Calculated properties

Q: What does r²SCAN give for cubic Na₂O in Pn3̄m?
A: The volume is 20.7 Å³ per atom.
Measurements on Na2O (Fm-3m) find a volume of 14.25 Å³/atom (diffraction).

Q: What does GGA-PBE give for rhombohedral In₂NP in R3m (+2% biaxial strain in the (0001) plane)?
A: The volume is 21.6 Å³ per atom.